DFT results

At the isotropic Eliashberg theory in r2SCAN level, Zr6RuPbSe (P-6) shows a T_c (iso. Eliashberg, r2SCAN) of 2.5 K.

At the isotropic Eliashberg theory in r2SCAN level, LaCuSb2 (P4/nmm) shows a T_c (iso. Eliashberg, r2SCAN) of 1.2 K. Experiment gives LaCuSb2 (P4/nmm) a superconducting temperature of 1 K (by resistivity, magnetisation and heat capacity, on a single crystal).

At the isotropic Eliashberg theory in r2SCAN level, PdAu2 (#71) shows a T_c (iso. Eliashberg, r2SCAN) of 0.0 K.

According to isotropic Eliashberg theory in r2SCAN, ScZr (#123) has a T_c (iso. Eliashberg, r2SCAN) of 5.2 K.